Crystal & Space group & Case & Method & Remark & Result & experiment \\
\hline
antifluorite Li$_2$O & - & - & LDA & - & cell volume per atom 7.6 Å3/atom & volume = 8.22 Å³/atom (diffraction) \\
Ge$_2$SbAlTe$_5$ & P3m1 & zinc incorporated on the aluminum sublattice, on 1 of 4 sublattice sites & rVV10 & - & energy of substitution 0.35 eV & - \\
CoC2N2S2 & C2/m & - & r2SCAN+rVV10 & - & maximum local spin moment 0.906 μB & ordered moment = 3.018 μB (for Co, 1.5 K, powder neutron diffraction) \\
Hf$_2$Ti$_2$CN$_3$ & R$\bar{3}$m & - & PET-MAD-S 1.6 (machine-learned potential) & - & cell volume per atom 10.8 Å3/atom & - \\
dhcp Al & P6$_3$/mmc & neutral single vacancy (site 2 of 2), supercell size: 36 atoms, reference: pure elements & LDA & doubtful & formation energy 0.75 eV & - \\
P & - & antimony substitutional in a sheet, with 12.5% antimony and +0.8% equibiaxial strain in the sheet plane & HSE06 & doubtful & electron affinity (EA) 3.63 eV & - \\
(10$\bar{1}$0)-oriented wurtzite MgTe surface & P6$_3$mc & slab thickness = 4.0 Å & HSE06@PBE & - & calculated E$_g$ (direct) 3.598 eV & bulk MgTe (β, wurtzite, P63mc): band gap = 3.49 eV (direct) \\
(11$\bar{2}$0)-oriented SnGe$_3$ surface & R3m & 6.3 Å thick hydrogen-passivated film & SevenNet-0 (machine-learned potential) & - & excess energy per unit surface area vs. the bulk and free H$_2$ molecules 0.112 J m-2 & - \\
WMoS$_4$ & Pmma & atomically thin sheet, 1-layer-thick film & PBE & - & ionization potential (IP) 5.81 eV & - \\
(110)-oriented BN surface & F$\bar{4}$3m & slab thickness = 11.5 Å & r2SCAN & - & ionization potential (IP) 6.92 eV & - \\
BiSbTe3 & - & Si substituting for Bi in a sheet, 25% Si & PBEsol+D3(BJ) & doubtful: the moment doesn't fit the electron count, so bands are partly filled on this k-mesh & calculated max. energy gap near E$_F$ 0.445 eV; calculated E$_{gap}$ (HOMO-LUMO) 0.000 eV & - \\
(100)-oriented tetragonal InTe surface & I4/mcm & slab thickness = 12.9 Å & PET-MAD-S 1.6 (machine-learned potential) & - & surface energy γ 0.16 J m-2 & - \\